Ti₈ZnCd (space group #65) by PBEsol (remark: doubtful: it relaxed to a cell whose proportions differ from the given one's by over 8%) → bulk modulus 111 GPa
Cu₃AgIn (space group #8), P = 5 GPa by LDA → density of states within about 0.2 eV of the Fermi level 0.265 states/eV per atom
OsNO₂F₆ (space group #65), P = 6 GPa by HSE06+D3(BJ) → net magnetic moment 0.30 μB per atom
Ba₂Al₃GaTe₈ (space group #111) by HSE06 → highest zone-centre vibration of the computed cell 362.2 cm⁻¹, energy of mixing from BaAl2Te4 and BaGa2Te4 in the P4/nbm structure 0.358 meV/atom
TaAgAl (space group #107) by SOGGA → volume 16.2 Å³ per atom
Ti2AlN (space group C2/m) by SevenNet-0 (machine-learned potential) → volume 13.3 Å³ per atom
InAlN₂ (space group #156), P = 2 GPa by OFR2 → calculated band gap 0.98 eV [measured: Al0.5In0.5N (alloy, wurtzite, P63mc): optical gap = 2.56 eV (film, sputtered on sapphire, degenerate n-type 10^20-10^21 cm-3, Burstein-Moss shifted)]
Rb₂Li₂SiO₄ (space group #12) by TASK → hole mass (harmonic mean over directions) 2.126 m_e
Pd4Se (space group P-421c), -2% biaxial strain in the (001) plane by r²SCAN → density of states within about 0.2 eV of the Fermi level 0.455 states/eV per atom, energy relative to the unstrained cell 5.212 meV/atom, mean in-plane stress, positive in tension -2.479 GPa
chalcopyrite zinc silicon diarsenide by r²SCAN → lowest optical phonon at the zone centre (negative if imaginary) 81.22 cm⁻¹, mean electronic relative permittivity 10.99, long-wavelength refractive index (mean over directions) 3.315 [measured: electronic permittivity = 10.308 (in the basal plane), refractive index = 3.1 (experimental value quoted from a compilation)]
Ag₂SnGeBr₆ (space group #146) by SCAN+rVV10 → calculated smallest direct gap 2.242 eV
MgCu₂SnSSe₃ (space group #8) by HSE06 → calculated band gap 1.15 eV
Ba₂BiNbO₆ (space group #12) by rSCAN (remark: doubtful: it includes the strain energy of another functional's geometry) → formation energy -2.69 eV per atom
Mg₆GeO₈ (space group #225) by r²SCAN → mean electron effective mass 0.38 electron masses
AlGe2Sb (space group I-42d), +0.8% biaxial strain in the (001) plane by LAK → energy relative to the unstrained cell 1.111 meV/atom, mean in-plane stress, positive in tension 0.783 GPa
Zn₆SeS₅ (space group #157) by LDA (remark: doubtful: it includes the strain energy of another functional's geometry) → formation energy -0.85 eV per atom